Calculated properties

formula	space group	system	theory	remark	volume [A^3/atom]	measured
2H-AlN	-	-	WC	-	10.6	volume = 10.43 Å³/atom (diffraction)
Ge	Ia-3	-	GFN1-xTB (tight binding)	-	22.6	Ge (Fd-3m): volume = 22.64 Å³/atom (298 K, diffraction)
PdPtGeSi	Pm	+0.5% biaxial strain in the (001) plane	DFT (PBEsol)	-	15.5	-
rock-salt LiCl	Fm-3m	-	DFT-LDA	-	15.3	volume = 17.00 Å³/atom (diffraction)
hexagonal diamond Sn	-	-	r2SCAN meta-GGA	-	35.4	Sn (I41/amd): volume = 27.05 Å³/atom (diffraction)
HgGeO3	C2/m	-	SevenNet-0 (machine-learned potential)	doubtful: it relaxed to a cell whose proportions differ from the given one's by over 8%	13.0	-
orthorhombic ZrMoSiGe	Pmmm	-	r2SCAN meta-GGA	-	16.6	-
trigonal TaHf2C2Si	P3m1	-	PET-OMat-S (machine-learned potential)	-	14.0	-